crystal; space group; case; experiment; theory; remark; top optical phonon [cm-1]
Ag2Zn; #139; (100) biaxial strain, ε = +1.2%; -; DFT (r2SCAN); without LO-TO splitting; 164
LaCuO2; #194; -; LaCuO2 (3-layer polytype, R-3m): highest zone-centre phonon = 652 cm⁻¹ (powder, Raman); PBEsol+U; without LO-TO splitting; 698
SrRh2SiAs; #107; -; -; hybrid DFT (HSE06); without LO-TO splitting; 333
β-cristobalite SiO2; #122; +3.6% shear deformation between [110] and [001]; unstrained SiO2 (P42/mnm): highest zone-centre phonon = 966.2 cm⁻¹ (Raman); DFT-PBEsol; without LO-TO splitting; 1111
LaGa6Si; #123; -; -; PET-MAD-S 1.6 (machine-learned potential); without LO-TO splitting; 255
Sr2Ge4Te5S; #12; -; -; DFT (r2SCAN); without LO-TO splitting; 281
rhombohedral perovskite KNbO3; -; ε_[1-100] = +1%, uniaxial; unstrained KNbO3 (R3m): highest zone-centre phonon = 600 cm⁻¹ (A1(TO) frequency); PET-OMAD-S+D3(BJ) (machine-learned potential); "doubtful: the cells may differ in a second way, such as a distortion that only some of them made, so their differences needn't come from the stated change; without LO-TO splitting"; 563
ZrRuBr6; P31m; -; -; r²SCAN+rVV10; without LO-TO splitting; 257